With r2SCAN, we obtain for the (001) surface of Ag2CO3 in P21/m (4.9 Å film) an electron affinity (EA) of 4.13 eV. With PET-OMat-S (machine-learned potential), we obtain for β-PdCu (remark: doubtful: the cell and its end members may not have kept one structure) an alloy formation energy referenced to the Fm-3m phases of palladium and copper of -129.3 meV atom⁻¹. Calculations on a neutral vacant Sn site (site 1 of 2) in Sn2CuAg5 in Pmm2, no. 25 (32-atom cell, from the pure elements) with SevenNet-l3i5 (machine-learned potential) yield a formation enthalpy of 1.01 eV. Calculations on Pb5S4Se in C2/m with HSE06 yield a calculated maximum gap around the Fermi energy of 0.928 eV and a calculated ε(lowest unoccupied) − ε(highest occupied) of 0.928 eV. Calculations on ordered Al0.25In0.75Sb0.5As0.5 in Cmm2, no. 35 with PBEsol (remark: doubtful) yield a θD^el of 222.3 K. Calculations on the (110) facet of β-cristobalite silica in I-42d, no. 122 (7.1 Å film) with PBEsol yield an electron affinity (EA) of 4.47 eV. In experiments on SiO2 (amorphous), the electron affinity is 0.9 eV (300 K, approximate). Calculations on ZrTaAlC in P-3m1 with TPSS (remark: doubtful: it includes the strain energy of another functional's geometry) yield a ΔHf of -0.64 eV/atom. Calculations on a 2D form of δ-gallium selenide in P6_3mc, no. 186 (3 layers) with LDA yield a calculated minimum direct band gap of 1.081 eV. In experiments on GaSe (P63mc), the band gap is 3.0 eV (film, 2 layers, 77 K, scanning tunnelling spectroscopy).